First-principles data

Calculations on neutral V_N in MnTiN2 (#166) with r²SCAN yield a change in net magnetic moment per vacancy of 0.48 μB.

With r²SCAN+rVV10, we obtain for the (0001) face of CsY2Te3 (#194) a γ_surf of 0.45 J/m^2.

With r²SCAN+rVV10, we obtain for Sn3Se4 (#166) a magnetic moment per atom of 0.00 μ_B/atom.

Calculations on CaZrO3 (R-3) with r²SCAN yield a shear elastic modulus of 63 GPa and an elastic modulus (E) of 164 GPa. In experiments on CaZrO3 (Pnma), the Young's modulus is 180 GPa (ceramic).

Calculations on the (010) face of Tl2WO6 (#41) with r²SCAN yield a γ_surf of 0.75 J/m^2.

Calculations on the (310) face of Sc5CN4 (#87) with r²SCAN yield a γ_surf of 1.34 J/m^2.

With r²SCAN+rVV10, we obtain for KNaAgSbS4 (#82) a shear elastic modulus of 12 GPa and an elastic modulus (E) of 31 GPa.

Calculations on Mn2Fe3Zn (#123) with r²SCAN yield a theoretical energy band gap of 0.00 eV.

With GGA-PBEsol, we obtain for PbHfO3 (Pnma) a formation enthalpy of -2.57 eV/atom.

With r²SCAN, we obtain for the (11-20) face of Bi3SeBr7 (#156) a γ_surf of 0.22 J/m^2.

With r²SCAN, we obtain for Pa3Si (I4/mmm) a formation enthalpy of -0.30 eV/atom.

With r²SCAN+U, we obtain for AuWSbO6 (#5) a magnetic moment per atom of 0.00 μ_B/atom.

With r²SCAN, we obtain for Hf2TiO6 (#61) a shear elastic modulus of 92 GPa and an elastic modulus (E) of 240 GPa.

With r²SCAN, we obtain for the (110) surface of Zr6In2C (Fm-3m) a γ_surf of 1.60 J/m^2.

Calculations on Sr8MgAl3Nb4O24 (#83) with r²SCAN yield a magnetic moment per atom of 0.00 μ_B/atom.

Calculations on Mg2AlGe2P5 (I-4) with r²SCAN yield a magnetic moment per atom of 0.00 μ_B/atom.

With r²SCAN, we obtain for Hf2ZrTi2Os5Ir5Al5 (#5) a K_0 of 247 GPa.

Calculations on Fe3Ni9Zn2P7 (#174) with r²SCAN yield a formation enthalpy of -0.38 eV/atom.

With r²SCAN, we obtain for ThMo2O8 (P4/nnc) a crystallographic density D_x of 4.58 g/cm^3, an energy above the convex hull of competing phases of -59 meV/atom and a cohesive energy E_c of 6.34 eV/atom. When ThMo2O8 (β (orthorhombic, low-temperature), Pbca) is measured, the density is 5.01 g/cm³.

With r²SCAN, against HSE06's band edges, we obtain for Cd_La in La4Mg3W3O18 (#2) a Cd acceptor ionization energy of 1.41 eV and a deepest defect transition level, from the nearer of the VBM and CBM of 1.41 eV.

Calculations on InAlO3 (#148) with HSE yield a formation enthalpy of -2.33 eV/atom.

With r²SCAN+rVV10, we obtain for Li2PaI6 (#163) a formation enthalpy of -1.24 eV/atom.

With r²SCAN, we obtain for Mg2Cu (#180) a theoretical energy band gap of 0.00 eV. Measurements on Mg2Cu (Fddd) find a band gap of 0 eV (metallic, no gap).

With r²SCAN, we obtain for Ti2BiO (#63) a volume per atom of 19.4 Å³/atom.

Calculations on ZnB4N4 (#164) with r²SCAN yield a crystallographic density D_x of 2.88 g/cm^3, an energy above the convex hull of competing phases of 33 meV/atom, a cohesive energy E_c of 6.24 eV/atom and a D(E_F) of 0.04 per eV per atom.

With r²SCAN+rVV10, we obtain for LiSnP (#186) a theoretical energy band gap of 0.35 eV.

With r²SCAN+rVV10, we obtain for NaZrInB (#164) a formation enthalpy of -0.48 eV/atom.

Calculations on GeSi3 (#166) with r²SCAN+rVV10 yield a crystallographic density D_x of 3.16 g/cm^3, an energy above the convex hull of competing phases of 6 meV/atom and a cohesive energy E_c of 4.63 eV/atom.

With GGA-PBEsol, we obtain for NaGaSi (#194) a shear elastic modulus of 27 GPa and an elastic modulus (E) of 65 GPa.

Calculations on TaMn6Si6 (P6/mmm) with r²SCAN yield a K_0 of 181 GPa.

Calculations on Ir4As3Se5 (#146) with r²SCAN+rVV10 yield a formation enthalpy of -0.53 eV/atom.

With r²SCANh, we obtain for Bi4O7 (#63) a theoretical energy band gap of 1.61 eV. In experiments on Bi4O7 (P-1), the band gap is 1.89 eV (optical gap quoted from earlier work).